DFT results

DFT (PBEsol) gives sinoite (Si2N2O) (4 GPa) a cell length a of 8.841 Å, a lattice parameter b of 5.437 Å, a lattice parameter c of 4.816 Å, a mass density of 2.875 g/cc and a mean nearest-neighbor separation of 1.664 Å. In experiments on Si2N2O (Cmc21), a = 8.843, b = 5.473, c = 4.835 Å (diffraction, on the paper's own axes). In experiments on Si2N2O (orthorhombic, Cmc21) at ambient pressure, the density is 2.81 g/cm³ (theoretical (full) density).
MACE-MPA-0 (machine-learned potential) gives YGaAl2N4 (space group Pmmm) (remark: without LO-TO splitting) a highest-frequency Γ mode without LO–TO splitting of 700 1/cm.
r2SCAN meta-GGA gives TaW6 (space group C2/m) (-2.4% biaxial strain in the (001) plane) (remark: doubtful) a total energy per atom referenced to zero strain of 33.28 meV/atom.
DFT (PBE) predicts that AuCo4GaS8 (space group F-43m) (remark: doubtful) has a low-frequency dielectric constant of 22.1.